Computed values

Task: estimate the B3PW91 result for enargite-type Cu3PS4 (-1.6% biaxial strain in the (001) plane).
Answer: calculated E_g^dir 2.841 eV

Task: estimate the HSE06 result for GeNb3C3Sn in R3m.
Answer: volume 16.2 Å³ per atom

Q: What does r2SCAN give for Nb4VCrC2N4 in Cm, no. 8 (-1.5% biaxial strain in the (100) plane) (remark: without LO-TO splitting)?
A: The highest optical phonon frequency at Γ is 726 cm^-1.

Q: What does PBEsol give for Mg2La2Pd in I4/mmm, no. 139?
A: The average DOS within approximately ±0.2 eV of the Fermi level is 0.913 states/eV per atom.

Q: What does AM05 give for RbNa2P in Pmmn (remark: doubtful: the gap is so narrow that the bands may be inverted)?
A: The hole eff. mass (directional harmonic avg.) is 1.215 m₀.

Task: estimate the HISS result for NbNi in P4/nmm, no. 129.
Answer: volume 14.1 Å³ per atom

Q: What does WC give for orthorhombic perovskite BaTiO3 (+1.12% shear strain between [100] and [001])?
A: The calculated E_g^dir is 2.761 eV.
Experiment gives unstrained BaTiO3 (tetragonal, P4mm) a smallest direct gap of 3.13 eV (single crystal, 298 K, from k^2 extrapolation, optical absorption edge).

Task: estimate the HSE06 result for Cu5Sn in R32.
Answer: volume 13.6 Å³ per atom

Task: estimate the SevenNet-l3i5 (machine-learned potential) result for KLi2PO3S in Cm, no. 8.
Answer: formation energy per atom -1.96 eV per atom

Q: What does SCAN give for HfPtPd2 in P4/mmm, no. 123?
A: The formation energy per atom is -1.08 eV per atom.

Task: estimate the HSE06+D3 result for LaH2I in P-3m1 (+3.6% shear strain between [11-20] and [0001]).
Answer: average nearest-neighbor distance 2.592 Å, shortest La–neighbor distance in the first coordination shell 2.367 Å and d_max from La to its first coordination shell 2.566 Å

Task: estimate the WC result for TiIrRhGa in F-43m.
Answer: volume 14.2 Å³ per atom

Task: estimate the HSE06 result for ordered GaP0.8Sb0.2 in Imm2, no. 44 (+1% biaxial strain in the (100) plane, other dimensions held).
Answer: average nearest-neighbor distance 2.410 Å, shortest Sb–neighbor distance in the first coordination shell 2.578 Å and d_max from Sb to its first coordination shell 2.637 Å

Task: estimate the PBEsol result for V6PtSi in Pm-3 (remark: without LO-TO splitting).
Answer: highest optical phonon frequency at Γ 332 cm^-1

Task: estimate the r2SCAN+D3(BJ) result for MgPb2I6 in C2/m, no. 12 (+3% uniaxial strain along [010]).
Answer: unit-cell edge length a 15.92 Å, cell parameter along the b axis 4.535 Å, unit-cell parameter c 10.57 Å, ρ 5.383 g cm⁻³, average nearest-neighbor distance 3.065 Å and shortest Mg–neighbor distance in the first coordination shell 2.901 Å

Task: estimate the rVV10 result for SiH3I in Pmn2_1, no. 31 (at 4.5 GPa).
Answer: volume 14.8 Å³ per atom
Measurements on SiH3I (P21/c) at ambient pressure find a volume of 19.59 Å³/atom (diffraction).

Q: What does HSE06 give for GaAlO3 in P2_1/m, no. 11?
A: The lowest optical phonon frequency at Γ (imaginary shown as negative) is 113.6 cm^-1.

Q: What does PBEsol+D3(BJ) give for Cs2NaAlCl6 in Fm-3m, no. 225?
A: The average ε_∞ is 2.902, the n_∞ (orientational average) is 1.704 and the refractive index difference n_e − n_o is 0.000.

Q: What does r2SCAN give for Nb3Ru4Cu in I4/mmm, no. 139?
A: The volume is 15.0 Å³ per atom.

Task: estimate the r2SCAN result for palmierite-type Ba3Nb2O8 in R-3m (-0.8% biaxial strain in the (0001) plane).
Answer: lattice strain perpendicular to the (0001) planes 0.544 %

Q: What does PBEsol give for Sr3VBiO8 in R3m, no. 160 (remark: without LO-TO splitting)?
A: The highest optical phonon frequency at Γ is 838 cm^-1.

Q: What does PBEsol give for Co3Al2Si in P4/mmm (remark: without LO-TO splitting)?
A: The highest optical phonon frequency at Γ is 397 cm^-1.

Q: What does r2SCAN give for Ca4La3YZn4 in Cm, no. 8?
A: The formation energy per atom is -0.18 eV per atom.

Q: What does PBEsol+DMFT give for LaCo5Al2 in I4/mmm, no. 139?
A: The highest long-lived on-site d-electron moment in the paramagnetic (PM) phase is 1.242 μB, the maximum short-time (τ = 0) d-shell moment is 1.704 μB and the mass enhancement m*/m is 2.974.